DFT results

eta-AuSn4 (Ccce), -0.8% biaxial strain in the (001) plane by r2SCAN (remark: without LO-TO splitting) => ω_max(Γ) 139 1/cm
HfTi2AlB (P4/mmm), on the lattice of HfTi2InB by PBEsol (remark: without LO-TO splitting) => ω_max(Γ) 684 1/cm
AlMgIrTi (F4̄3m, #216) by r2SCAN (remark: without LO-TO splitting) => ω_max(Γ) 372 1/cm
GaInAsP (P4̄m2, #115), +1.5% uniaxial strain parallel to [001] by HSE06 (remark: without LO-TO splitting) => ω_max(Γ) 352 1/cm
SrCaNI (P63mc) by PBEsol (remark: without LO-TO splitting) => ω_max(Γ) 438 1/cm
Ba2BiTaO6 (C2/m), +2% uniaxial strain along [001], other dimensions held by r2SCAN (remark: without LO-TO splitting) => ω_max(Γ) 755 1/cm
InKCl₃ (R3, #146), ε_biax = +1% in the (0001) plane, all other strains zero by PBEsol (remark: without LO-TO splitting) => ω_max(Γ) 246 1/cm
hexagonal-diamond Ge (P63/mmc) by BEEF-vdW (remark: without LO-TO splitting) => ω_max(Γ) 277 1/cm; vs measured: highest zone-centre phonon = 299 cm⁻¹ (4-layer polytype, powder, Raman)